Calculated properties

Formula & Space group & Case & Functional & Remark & Result & experimental value \\
\hline
Cs2KMg2Te4Tl & Cm & +1.5% shear strain between [100] and [010] & GGA-PBEsol & doubtful & electron effective mass 0.41 mₑ & - \\
SnGeAs4Te8 & C2/m & - & HSE & - & calculated minimum vertical band gap 0.449 eV & - \\
CaIrO3 & P6322 & at 4 GPa & r²SCAN & - & a 5.401 Å; cell parameter along the c axis 5.170 Å; ρ 7.126 g/cm3; nearest-neighbor distance averaged over all atoms 2.079 Å; distance from iridium to the closest atom in its first coordination shell 2.015 Å; maximum first-shell bond length around iridium 2.015 Å & - \\
AsP5Sc8Te2 & Immm & - & MS1 & doubtful: it includes the strain energy of another functional's geometry & enthalpy of formation -1.47 eV per atom & - \\
Ru2Ta & P6422 & at 4 GPa & r²SCAN & - & atomic volume 15.1 Å³ per atom & - \\
Ge3Se5Sn2 & Immm & - & HSE & doubtful: it includes the strain energy of another functional's geometry & enthalpy of formation -0.23 eV per atom & - \\
Ge3Si5Sn2 & Cm & -0.75% uniaxial strain along [001] & GFN1-xTB (tight binding) & - & atomic volume 24.1 Å³ per atom & - \\
C8H10N2O6 & P1 & at 3 GPa & HSE06+D3 & - & calculated band gap 3.62 eV & - \\
CdMg2S4Zn & P3m1 & - & GW (G₀W₀@r2SCAN) & - & calculated band gap 3.33 eV & - \\
Heusler Fe2GeTi & - & - & LDA & - & polycrystalline longitudinal sound velocity 7.201 km/s; polycrystalline shear wave velocity 4.079 km/s; Debye temperature from elastic wave velocities 600.6 K & - \\
BiLu2O2 & I4/mmm & - & SevenNet-0 (machine-learned potential) & - & G_VRH 20.98 GPa; VRH Young's modulus 57.92 GPa; elastic modulus C11 139.8 GPa; elastic modulus C12 113.1 GPa; elastic modulus C13 53.03 GPa; elastic modulus C33 80.31 GPa & - \\
Co2PtAl4 & R-3m & - & r²SCAN & - & enthalpy of formation -0.60 eV per atom & - \\
C54H58Si2 & P-1 & - & rVV10 & - & a 8.875 Å; lattice parameter b 9.642 Å; cell parameter along the c axis 13.36 Å; ρ 1.220 g/cm3; nearest-neighbor distance averaged over all atoms 1.159 Å & a = 8.984, b = 9.737, c = 13.51 Å (single crystal, 90 K, single-crystal X-ray diffraction, on the paper's own axes) \\
AuCuRu4Sc6 & I4/mmm & - & LDA & - & calculated band gap 0.00 eV & - \\
Ge2H7N3O2 & P-1 & - & r2SCAN+D3(BJ) & - & enthalpy of formation -0.11 eV per atom & - \\
HfLuNO2 & Imma & - & mBJ & - & photon energy at which the absorption coefficient reaches 10 μm⁻¹ 4.148 eV; reflectance R at λ = 589 nm 15.69 %; refractive index at a wavelength of 589 nm 2.312; extinction coefficient k at 589 nm 0.001; refractive index at a wavelength of 193 nm 2.248; extinction coefficient k at 193 nm 1.137 & - \\